Computed values

[PBE+D3(BJ)] LiInO2 [P4/nmm], -0.75% biaxial strain in the (001) plane: volume = 11 Å³ per atom
[LDA] trigonal tungsten molybdenum chromium nitride (W2MoCrN4) [P-3m1, No. 164], +0.75% strain applied along the [11-20] axis (remark: doubtful): volume = 9 Å³ per atom
[PBE] rutile-type silica, at 5 gigapascals: volume = 8 Å³ per atom [measured: SiO2 (P42/mnm) at ambient pressure: volume = 7.75 Å³/atom (diffraction)]
[PBEsol] hexagonal dicalcium germanide [P63/mmc, No. 194]: volume = 26 Å³ per atom [measured: Ca2Ge (P63mc): volume = 31.39 Å³/atom (diffraction)]